DFT results

Compound & Symmetry & System & Method & Calculated minimum direct band gap [eV] & measured \\
\hline
M'-type LuO4Ta & - & ε_biax = +2.4% in the (100) plane, all other strains zero & DFT (PBEsol) & 4.370 & - \\
CsHO & Cmc21 & +3% biaxial strain in the (001) plane, other dimensions held & GW (G0W0 from PBE) & 5.716 & - \\
cubic BN & - & - & WC & 8.861 & BN (hexagonal (h-BN), P63/mmc): smallest direct gap = 6.4 eV (film, 300 K, photocurrent spectroscopy) \\
Al3P2As & P3m1 & +2.25% biaxial strain in the (0001) plane & ωB97X & 7.412 & - \\
Sb4Se4BrCl3 & P3m1 & -2.4% uniaxial strain along [1-100] & GW (G0W0 from r²SCAN) & 1.638 & - \\
arsenopyrite (AsFeS) & - & - & TPSSh & 1.512 & band gap = 0.78 eV \\
trigonal H2S2Sr & P-3m1, trigonal & - & rev-vdW-DF2 & 3.540 & - \\
InGa2P3 & I-4m2 & +3% biaxial strain in the (001) plane & AM05 & 0.894 & - \\